CaPb2PSb (space group P3m1) by PBE => volume per atom 31.9 A^3/atom
SnMoS4 (space group P2/m) by r2SCAN+rVV10 => volume per atom 20.9 A^3/atom
PtNiGeSi (space group Pmn2_1), +3% strain applied along the [010] axis by PBEsol => volume per atom 14.2 A^3/atom
Sc4C3 (space group R-3m) by PET-OMat-S (machine-learned potential) => volume per atom 16.1 A^3/atom
Ge3C (space group R3m) by GFN1-xTB (tight binding) => volume per atom 18.6 A^3/atom
Pd2NiPtGe4 (space group Pm), -0.8% biaxial strain parallel to (001) by PBEsol => volume per atom 15.2 A^3/atom
NbMoCN (space group R3m), -3% biaxial strain parallel to (0001) by WC => volume per atom 10.4 A^3/atom
Si4CGe3 (space group Pm), +2.4% uniaxial strain along [001] by PBE => volume per atom 19.2 A^3/atom
GaScN2 (space group R3m) by PET-OMat-S (machine-learned potential) => volume per atom 13.3 A^3/atom
cristobalite-like boron phosphate, -0.5% strain applied along the [110] axis by r2SCAN => volume per atom 10.5 A^3/atom [lab value: unstrained BPO4 (I-4): volume = 10.38 Å³/atom (diffraction)]
HgZnSeTe (space group P3m1), -1.5% biaxial strain parallel to (11-20) by PET-OMat-S (machine-learned potential) => volume per atom 29.6 A^3/atom
Cu2Al2HfSnO8 (space group Imm2) by r2SCAN => volume per atom 11.0 A^3/atom
SnSi4C5 (space group R3m) by GFN1-xTB (tight binding) => volume per atom 11.7 A^3/atom
TiVO4 (space group P2_1/c), -2.4% strain applied along the [100] axis by PBE => volume per atom 10.3 A^3/atom
In3GaTe4 (space group I422), -3% biaxial strain in the (110) plane by PBEsol => volume per atom 28.2 A^3/atom
dhcp aluminum (space group P6_3/mmc), P63/mmc symmetry prior to optimization by PBEsol => volume per atom 16.2 A^3/atom [lab value: Al (Fm-3m): volume = 16.60 Å³/atom (diffraction)]
TaIrAl2 (space group I-4m2), -2.4% strain applied along the [110] axis by MACE-MPA-0 (machine-learned potential) => volume per atom 15.2 A^3/atom
Li3Fe3PdO8 (space group R-3m), +0.8% biaxial strain parallel to (0001) by PBEsol => volume per atom 9.9 A^3/atom
ZnIn2GeO6 (space group P-6m2) by PBE => volume per atom 12.5 A^3/atom
HgF (space group F-43m) by r2SCAN+D3(BJ) => volume per atom 21.4 A^3/atom [lab value: HgF (I4/mmm): volume = 18.25 Å³/atom (diffraction)]
LaYbAl2O6 (space group P-3m1) by PBEsol => volume per atom 12.2 A^3/atom
InAlP2 (space group P-4m2), +1.6% uniaxial strain along [001] by PET-OMat-S+D3(BJ) (machine-learned potential) => volume per atom 22.8 A^3/atom
Ga2NP (space group P3m1), +1% biaxial strain parallel to (0001) by PET-OMAD-S (machine-learned potential) => volume per atom 15.7 A^3/atom
L10 NiFe by PBEsol => volume per atom 10.8 A^3/atom [lab value: volume = 11.49 Å³/atom (diffraction)]
ZnCdGa4O8 (space group F-43m) by PBEsol => volume per atom 11.0 A^3/atom
WMoSe4 (space group P-6m2) by GFN1-xTB (tight binding) => volume per atom 19.3 A^3/atom
Ga3AlAs4 (space group P3m1) by GFN1-xTB (tight binding) => volume per atom 23.4 A^3/atom
LuPd3 (space group Pm-3m) by MACE-MPA-0 (machine-learned potential) => volume per atom 17.4 A^3/atom [lab value: volume = 16.43 Å³/atom (diffraction)]
PbSiGe2 (space group P-4m2), +0.5% uniaxial strain along [110] by PBEsol => volume per atom 25.9 A^3/atom
Zr2TaNbN4 (space group Pmm2), -1% biaxial strain parallel to (001) by PBEsol => volume per atom 10.9 A^3/atom
PtSSe (space group Cm) by rVV10 => volume per atom 20.5 A^3/atom
MoFeIr2B2 (space group Pmn2_1), +1% biaxial strain parallel to (010) by PBEsol => volume per atom 11.3 A^3/atom